DFT results

Calculations on MnFePt<sub>6</sub> (P4/mmm, tetragonal) with RPBE yield a calculated band gap of 0.00 eV.
Calculations on ScTlSe<sub>2</sub> (R-3m, rhombohedral) with GGA-PBEsol yield a lowest optical phonon at the zone centre (negative if imaginary) of 48.84 cm⁻¹.
With GGA-PBEsol, we obtain for MgPd<sub>2</sub>Sn<sub>2</sub> (P4/nmm, tetragonal) (on the lattice of EuPd2Sn2) (remark: doubtful) a density of states within about 0.2 eV of the Fermi level of 0.422 states/eV per atom.
In experiments on Ga0.5Al0.5N (alloy, P63mc), the electronic permittivity is 4.4 (film, in the basal plane, infrared ellipsometry). With GGA-PBE, we obtain for CuAu-ordered Ga<sub>0.5</sub>Al<sub>0.5</sub>N a mean electronic relative permittivity of 5.141.
Calculations on Rb<sub>5</sub>NaSe<sub>3</sub> (P-62m, hexagonal) with GGA-PBE yield a volume of 42.7 Å³/atom.
With r²SCAN, we obtain for ordered Sn<sub>0.5</sub>Ge<sub>0.5</sub> (P6<sub>3</sub>mc, hexagonal) (-1.6% uniaxial strain along [11-20]) a lowest optical phonon at the zone centre (negative if imaginary) of 40.54 cm⁻¹.
Experiment gives unstrained HfO2 (P21/c) a volume of 11.53 Å³/atom (diffraction). Calculations on baddeleyite-type HfO<sub>2</sub> (-3% biaxial strain in the (100) plane) with PET-OMat-S (machine-learned potential) yield a volume of 11.2 Å³/atom.
With GGA-PBE, we obtain for In<sub>6</sub>CrO<sub>12</sub> (R-3, rhombohedral) a hole mass (harmonic mean over directions) of 5.384 m_e.
Experimentally, ZnGeN2 (ordered orthorhombic, wurtzite-derived, Pna21) has a = 6.45, b = 5.462, c = 5.193 Å (powder X-ray diffraction, on the paper's own axes). Calculations on orthorhombic ZnGeN<sub>2</sub> (Pna2<sub>1</sub>, orthorhombic) (+1.2% biaxial strain in the (010) plane) with GGA-PBE yield a lattice constant a of 5.577 Å, a lattice constant b of 6.447 Å, a lattice constant c of 5.312 Å, a density of 5.774 g/cm³, a mean distance to the nearest neighbour of 1.927 Å and a shortest distance from N to its first shell of neighbours of 1.879 Å.
Calculations on NbInS<sub>2</sub> (P-6m2, hexagonal) with GGA-PBEsol (remark: without LO-TO splitting) yield a highest zone-center phonon of 437 cm-1.
With MACE-MPA-0 (machine-learned potential), we obtain for YIn<sub>2</sub>GaN<sub>4</sub> (I4/mmm, tetragonal) a bulk modulus of 160 GPa.
Calculations on Ga<sub>3</sub>B<sub>2</sub>As<sub>4</sub>Sb (R3m, rhombohedral) (+2% biaxial strain in the (0001) plane, other dimensions held) with GGA-PBE yield an energy relative to the unstrained cell of 8.227 meV/atom and a mean in-plane stress, positive in tension of 3.038 GPa.
With GGA-PBEsol, we obtain for YGaAl4N6 (Cm) (+3% biaxial strain in the (100) plane) an electron effective mass of 0.25 m_e.
Calculations on KYSn2O6 (Fm-3m) with SCAN (remark: doubtful) yield a hole mass (harmonic mean over directions) of 1.033 m_e.
Calculations on Sc4Y2O9 (R3) with GGA-PBEsol yield a volume of 11.7 Å³/atom.
When unstrained GaN (cubic, F-43m) is measured, the band gap is 3.23 eV (300 K). Calculations on β-GaN (+2.4% uniaxial strain along [001]) with GW (G0W0@PBE) yield a calculated smallest direct gap of 2.291 eV.